Within HSE12s, UPdSb2 (P4/nmm) (+2% biaxial strain in the (001) plane) is found to have a net magnetic moment μ of 0.00 μ_B/atom. Ti$_{2}$IrAl$_{5}$ (C2/m) was studied in DFT-PBEsol, where its atomic volume equals 15.2 Å^3/atom. monoclinic CaSi$_{2}$O$_{5}$ was studied in rigid-ion Morse (force field), where its atomic volume equals 10.5 Å^3/atom. As measured, CaSi2O5 (C2/c) has a volume of 10.00 Å³/atom (diffraction). MnAgF3 (Pm-3m, No. 221) was studied in PET-OMat-S (machine-learned potential), where its K$_{0}$ equals 71 GPa. trigonal YLuAl2O6 (yttrium lutetium aluminum oxide) (P-3m1, #164) (uniaxial [1-100] strain of +2%) was studied in DD-r2SCANH, where its calculated lowest direct band-gap energy E$_{dir}$ equals 6.849 eV. Within GAM, LaIrCoO$_{6}$ (P312) is found to have an electronic density of states near the Fermi level (within about 0.2 eV) of 0.329 states/eV per atom, a spin polarization around the Fermi energy of -54.57 % and a largest local spin magnetic moment μ$_{spin}$ of 1.139 Bohr magnetons. La2STeH2 (P-3m1) (+2% uniaxial strain along [1-100]) was studied in DD-RSH-CAM, where its calculated VBM–CBM gap equals 2.58 eV. Co$_{4}$Ni$_{2}$Pd$_{3}$ (Immm) (on the lattice of Ir4Ni2Pd3) was studied in DFT-PBEsol, where its net magnetic moment μ equals 1.08 μ_B/atom. Within DFT-r2SCAN, Ce$_{2}$O$_{2}$Cl$_{5}$ (Cmmm) (-2.25% biaxial strain in the (010) plane) is found to have a distance from chlorine to the furthest atom in its first coordination sphere of 3.494 Å and an out-of-plane strain normal to (010) of 1.042 %. Within DFT-PBEsol, ScIn$_{2}$Al$_{2}$N$_{5}$ (R3m) (R3m order with 30% unlike pairs) is found to have an atomic volume of 13.1 Å^3/atom. Within DFT-PBEsol, La$_{2}$YAg (I4/mmm) is found to have an enthalpy of formation of -0.12 eV/atom. Within DFT-r2SCAN, Lu$_{3}$BiO$_{6}$ (R$\bar{3}$) (remark: doubtful) is found to have a direction-averaged hole mass m$_{h}$ (harmonic mean) of 2.198 m_e.